First-principles data

Q: What does GGA-PBEsol give for CeMoSi (space group P4/nmm)?
A: The ΔHf is -0.37 eV atom⁻¹.

Task: estimate the GGA-PBEsol result for trigonal TaMo2CrN4 (space group P3m1, #156) (remark: doubtful).
Answer: ΔHf -0.80 eV atom⁻¹

Task: estimate the GGA-PBE result for orthorhombic MoCoNiSi6 (space group Imm2, #44).
Answer: ΔHf -0.24 eV atom⁻¹

Task: estimate the PET-MAD-S 1.6 (machine-learned potential) result for PbSiCSn (space group R3m) (remark: doubtful: it includes the strain energy of another functional's geometry).
Answer: ΔHf 0.22 eV atom⁻¹

Q: What does GGA-PBEsol give for orthorhombic WTi2VSi4 (space group Pmm2, #25) (remark: doubtful: it includes the strain energy of another functional's geometry)?
A: The ΔHf is -0.43 eV atom⁻¹.

Task: estimate the GGA-PBE result for rhombohedral YAlO3 (space group R-3c, #167).
Answer: ΔHf -3.26 eV atom⁻¹
In the lab, YAlO3 (perovskite, Pnma) shows a formation enthalpy of -1813.4 kJ/mol (298 K).

Q: What does r2SCAN+rVV10 give for monoclinic La2Ru3Fe3Si4 (space group P2/m, #10) (remark: doubtful: it includes the strain energy of another functional's geometry)?
A: The ΔHf is -0.50 eV atom⁻¹.

Task: estimate the PBE+D3(BJ) result for trigonal Al2NP (space group P3m1, #156).
Answer: ΔHf -0.71 eV atom⁻¹

Task: estimate the SevenNet-0 (machine-learned potential) result for orthorhombic ordered Ti0.5Zr0.5O2 (space group Cmmm, #65).
Answer: ΔHf -3.16 eV atom⁻¹
When ZrTiO4 (alloy, Pbcn) is measured, the formation enthalpy is -2024 kJ/mol (298 K, oxide-melt solution calorimetry).

Q: What does GGA-PBE give for monoclinic ordered PtRuGe0.5Si1.5 (space group Pm, #6)?
A: The ΔHf is -0.59 eV atom⁻¹.

Task: estimate the GGA-PBE result for rhombohedral CuBiO2 (space group R-3m, #166).
Answer: ΔHf -0.52 eV atom⁻¹

Task: estimate the GGA-PBEsol result for jacutingaite (Pt2HgSe3).
Answer: ΔHf -0.37 eV atom⁻¹

Q: What does MACE-MPA-0 (machine-learned potential) give for tetragonal Ca2ZrSnO6 (space group P4/mmm, #123)?
A: The ΔHf is -2.72 eV atom⁻¹.

Task: estimate the RPBE+D3 result for InP (space group R-3m).
Answer: ΔHf -0.20 eV atom⁻¹
In the lab, InP (F-43m) shows a formation enthalpy of -88.7 kJ/mol (298 K).

Q: What does PBE+U give for monoclinic TlNb2VO8 (space group C2/c, #15)?
A: The ΔHf is -2.54 eV atom⁻¹.

Q: What does GGA-PBE give for orthorhombic GeScInTe4 (space group Cmme, #67)?
A: The ΔHf is -0.46 eV atom⁻¹.

Task: estimate the GGA-PBE result for cubic LiRhPdBi (space group F-43m, #216).
Answer: ΔHf -0.29 eV atom⁻¹

Q: What does GGA-PBE give for Zn2PBr (space group R-3m)?
A: The ΔHf is -0.27 eV atom⁻¹.

Q: What does GGA-PBEsol give for InCoO3 (space group Pm-3m)?
A: The ΔHf is -0.92 eV atom⁻¹.

Task: estimate the r²SCAN result for tetragonal ordered Hf0.75Ti0.25O2 (space group P-4m2, #115) (remark: doubtful: it includes the strain energy of another functional's geometry).
Answer: ΔHf -3.69 eV atom⁻¹

Task: estimate the GGA-PBEsol result for InGaAlSb3 (space group P3m1).
Answer: ΔHf -0.08 eV atom⁻¹

Q: What does PET-OMat-S (machine-learned potential) give for In2PAs (space group R-3m)?
A: The ΔHf is -0.01 eV atom⁻¹.

Q: What does GGA-PBE give for monoclinic Hf2Ti5IrSi8 (space group Pm, #6) (remark: doubtful: it includes the strain energy of another functional's geometry)?
A: The ΔHf is -0.70 eV atom⁻¹.

Task: estimate the r2SCAN+D3(BJ) result for rhombohedral ordered GaP0.2As0.8 (space group R3m, #160) (remark: doubtful: it includes the strain energy of another functional's geometry).
Answer: ΔHf -0.45 eV atom⁻¹

Q: What does PET-OMat-S (machine-learned potential) give for rhombohedral PbZn3Se2Te2 (space group R3m, #160)?
A: The ΔHf is -0.34 eV atom⁻¹.

Q: What does PET-OMat-S (machine-learned potential) give for tetragonal ScMoMnCo (space group P4mm, #99)?
A: The ΔHf is -0.06 eV atom⁻¹.

Q: What does GGA-PBE give for KLiVF6 (space group F-43m)?
A: The ΔHf is -2.91 eV atom⁻¹.

Q: What does MACE-MPA-0 (machine-learned potential) give for cubic NiTi2 (space group Fm-3m, #225)?
A: The ΔHf is 0.03 eV atom⁻¹.
When NiTi2 (Fd-3m) is measured, the formation enthalpy is -75.9 kJ/mol, or -0.2622 eV/atom (solution calorimetry in liquid Al).

Q: What does MACE-MPA-0 (machine-learned potential) give for tetragonal Mn2CuNiIn8 (space group P422, #89)?
A: The ΔHf is 0.01 eV atom⁻¹.

Q: What does GGA-PBEsol give for trigonal BaSiCO (space group P3m1, #156) (remark: doubtful)?
A: The ΔHf is -0.80 eV atom⁻¹.

Q: What does PET-OMAD-S (machine-learned potential) give for tetragonal MoCSi (space group I4mm, #107)?
A: The ΔHf is 0.29 eV atom⁻¹.

Q: What does LDA give for rhombohedral Cs2CdSe2O6 (space group R-3m, #166)?
A: The ΔHf is -1.56 eV atom⁻¹.